First-principles data

At the DFT-PBEsol level, wurtzite magnesium selenide (P6_3mc) shows a computed min. direct gap of 2.530 eV. In the lab, MgSe (zinc blende, F-43m) shows a band gap of 4.05 eV (300 K).
At the DFT-PBEsol level, Pb2TiNbO6 (P4/mmm) shows a formation energy of -2.3 eV/atom.
At the DFT (LDA) level, H2CdGeO4 (Pm) shows a computed min. direct gap of 1.650 eV.
At the GFN1-xTB (tight binding) level, Ge (germanium) (R-3) (under 8 GPa) shows an average DOS within approximately ±0.2 eV of the Fermi level of 0.079 states/eV per atom and an enthalpy referenced to the diamond-type (A4) structure of 55.00 meV atom⁻¹.
According to DFT-PBE, Zr2Ag (I4/mmm) has an average DOS within approximately ±0.2 eV of the Fermi level of 0.662 states/eV per atom and a mean Fermi speed of 3.999 10⁵ m/s.
At the rVV10 level, MoReSe4 (P-6m2) shows an average DOS within approximately ±0.2 eV of the Fermi level of 0.605 states/eV per atom.
At the DFT-PBEsol level, Nd2FeO4 (I4/mmm) shows a mean atomic volume of 13 Å3/atom.
According to DFT-PBEsol, RuPdZnPb (P4mm) has an average DOS within approximately ±0.2 eV of the Fermi level of 0.431 states/eV per atom and a mean Fermi speed of 4.786 10⁵ m/s.
According to MACE-MPA-0 (machine-learned potential), zincochromite (zinc chromite) ((001) in-plane biaxial strain of +2.4%) (remark: not the ground state) has a lowest zone-centre optic mode frequency (negative when imaginary) of 145.4 cm-1.
At the MS2 level, InAlP2 (P3m1) shows a computed min. direct gap of 2.052 eV. In the lab, In0.5Al0.5P (zincblende random alloy, F-43m) shows a smallest direct gap of 2.6 eV (film, low-temperature optical absorption).
At the DFT-r2SCAN level, a 2D form of CoBr2 (cobalt(II) bromide) shows a net magnetic moment μ of 1.0 μ_B/atom.
At the DFT-PBE level, rock-salt zinc telluride shows a volumetric mass density of 6.670 g/cm³, a mean nearest-neighbour (NN) spacing of 2.885 angstrom, a cell length a of 5.771 angstrom and a shortest Zn nearest-neighbor distance of 2.885 angstrom. In experiments on ZnTe (F-43m), the density is 5.51 g/cm³ (300 K).
At the PET-OMat-S (machine-learned potential) level, Ti2SiSn (Pmmm) (remark: without LO-TO splitting) shows an ω_max(Γ) of 311 cm-1.
According to DFT-PBE, Cs2PbSnBr6 (P4/mmm) (-1.2% biaxial strain in the (110) plane) has a cell length a of 5.960 angstrom, a unit cell dimension c of 11.77 angstrom, a volumetric mass density of 4.255 g/cm³, a mean nearest-neighbour (NN) spacing of 3.194 angstrom, a shortest Cs–neighbor distance in the first coordination shell of 4.160 angstrom and a d_max from Cs to its first coordination shell of 4.263 angstrom.
According to WC, Cu2O (Pn-3m) has a CBM effective mass of 0.86 m0. Experiment gives it an electron mass of 1 m_e (cuprite, single crystal, 1.2 K, magneto-absorption up to 32 T with exciton level fit).
At the DFT-PBEsol level, B2 ScRu (Pm-3m) (+3% biaxial strain in the (111) plane) (remark: without LO-TO splitting) shows an ω_max(Γ) of 228 cm-1.
According to WC+SOC, Mg2Si (Fm-3m) (remark: doubtful: the gap is so narrow that the bands may be crossed or inverted) has a computed band gap of 0.1 eV. In the lab, it shows a band gap of 0.77 eV (antifluorite, 0 K).
At the DFT-r2SCAN level, Al7Ge2Si7 (P3m1) (same cell size and shape as Sn7Ge2Si7) shows a mean nearest-neighbour (NN) spacing of 2.499 angstrom and an avg. NN distance at the Al site (4 neighbors) of 2.687 angstrom.
At the rSCAN level, Co (cobalt) (Fm-3m) shows a net magnetic moment μ of 1.8 μ_B/atom. As measured, it has a saturation moment per atom of 1.8 μB (fcc).
At the DFT-r2SCAN level, a 2D form of GeInSbTe4 shows a computed band gap of 0.0 eV.
At the DFT-PBEsol level, rock-salt lanthanum monosulfide (Fm-3m) shows a mean atomic volume of 24 Å3/atom. In experiments on it, the volume is 24.24 Å³/atom (diffraction).
According to DFT (LDA), Co2Pd (P-3m1) ((0001) in-plane biaxial strain of -0.75%) has an out-of-plane strain ε_⊥ for the (0001) orientation of 0.503 %.
According to DFT-PBEsol, a 2D form of TiSnSe4 (isotropic in-plane strain of +4.8%) has a workfunction of 6.0 eV.
At the PBE+D3(BJ) level, InGaSe2 (P-3m1) (-1.2% biaxial strain in the (0001) plane) shows a mean atomic volume of 26 Å3/atom.